Task: estimate the r²SCAN result for monoclinic MnSe<sub>2</sub>O<sub>6</sub> (P2<sub>1</sub>/c, #14) (+3% strain along [001], no Poisson relaxation).
Answer: largest on-site spin moment 2.828 μB, energy relative to the unstrained structure 2.439 meV per atom and applied uniaxial stress (σ > 0 for tension) 2.348 GPa

Q: What does PBE+U give for LiMn6Ag2F18 (P321)?
A: The largest on-site spin moment is 4.630 μB.

Q: What does GGA-PBE give for monoclinic Ga<sub>3</sub>GdO<sub>6</sub> (Cm, #8) (at the lattice parameters of InGa<sub>3</sub>O<sub>6</sub>)?
A: The largest on-site spin moment is 6.667 μB.

Q: What does r²SCAN give for monoclinic VRu<sub>2</sub>YO<sub>7</sub> (C2/c, #15)?
A: The largest on-site spin moment is 1.880 μB.

Q: What does GGA-PBE give for LiMnAs (P4/nmm) (+0.5% biaxial strain in the (001) plane)?
A: The largest on-site spin moment is 3.945 μB.
Experiment gives LiMnAs (P4/nmm) an ordered moment of 3.72 μB (for Mn, at 1.6 K, by neutron diffraction, on a powder).

Task: estimate the r²SCAN result for orthorhombic RhNiRbF<sub>6</sub> (Imma, #74).
Answer: largest on-site spin moment 1.740 μB

Task: estimate the r²SCAN result for Co3Sb4O6F6 (I-43m).
Answer: largest on-site spin moment 2.720 μB

Q: What does PBE+U give for CaCoNbO5 (C2/c)?
A: The largest on-site spin moment is 3.000 μB.

Task: estimate the r²SCAN result for rhombohedral Bi2FeAlO6 (R3) (remark: not the ground state).
Answer: largest on-site spin moment 4.100 μB

Task: estimate the PBE+U result for monoclinic V<sub>2</sub>Li<sub>3</sub>SbO<sub>6</sub> (C2/m, #12).
Answer: largest on-site spin moment 1.842 μB

Task: estimate the PBE+U result for tetragonal Al<sub>4</sub>In<sub>4</sub>Mn<sub>4</sub>Gd (I4/mmm, #139).
Answer: largest on-site spin moment 7.000 μB

Task: estimate the r²SCAN result for monoclinic Cr<sub>2</sub>CuAgO<sub>4</sub> (C2/m, #12).
Answer: largest on-site spin moment 2.868 μB

Q: What does GGA-PBE give for NbVP (Pnma)?
A: The largest on-site spin moment is 0.000 μB.

Task: estimate the HSEsol result for a sheet of CoBrCl (+1.5% biaxial strain in its plane).
Answer: largest on-site spin moment 2.642 μB

Q: What does GGA-PBEsol give for westerveldite (FeAs) (+3% (001) biaxial strain)?
A: The largest on-site spin moment is 1.089 μB and the direction-averaged in-plane stress σ<sub>ip</sub> (positive for tension) is 7.994 GPa.
Experiment gives unstrained FeAs (MnP type, Pnma) an ordered moment of 0.5 μB (for Fe, double-helical magnetic order).

Task: estimate the DFT-LDA result for VMoSe4 (P-6m2).
Answer: largest on-site spin moment 0.814 μB